DFT results

| compound | symmetry | case | expt. | functional | remark | result |
|---|---|---|---|---|---|---|
| Cd4Zn3S6Se | R3m | at 2 GPa | - | MACE-MPA-0 (machine-learned potential) | without LO-TO splitting | top zone-centre optical mode 324 cm^-1 |
| Cu<sub>2</sub>SnSiO<sub>6</sub> | Pmm2, orthorhombic | - | - | DFT (r2SCAN) | not the ground state; doubtful: it relaxed to a cell whose proportions differ from the given one's by over 8% | lowest optical phonon frequency at Γ (imaginary shown as negative) 29.04 cm^-1 |
| BaSrHfS4 | P21/m | - | - | MACE-MPA-0 (machine-learned potential) | - | lowest optical phonon frequency at Γ (imaginary shown as negative) -60.02 cm^-1 |
| CdO | R3m, rhombohedral | - | CdO (Fm-3m): volume 12.95 Å³/atom (diffraction) | DFT (r2SCAN) | - | volume per atom 16.3 Å³ per atom |
| CaS<sub>3</sub> | Aea2, orthorhombic | -0.75% biaxial strain in the (001) plane | - | r2SCAN+D3(BJ)-ATM | - | computed electronic band gap 1.14 eV |
| CsK2OCl | P4/mbm | - | - | DFT-PBEsol | - | E<sub>f</sub> -1.41 eV per atom |
| TiVPd<sub>2</sub>Si<sub>4</sub> | P4/mmm, tetragonal | - | - | hybrid DFT (HSE06) | - | E<sub>f</sub> -0.47 eV per atom |
| Sr<sub>2</sub>ZrTiO<sub>6</sub> | C2/m, monoclinic | +1.6% biaxial strain in the (001) plane | - | r2SCAN+D3(BJ)-ATM | - | lowest optical phonon frequency at Γ (imaginary shown as negative) 31.28 cm^-1; mean high-frequency relative permittivity 4.846; direction-averaged n(0) 2.201 |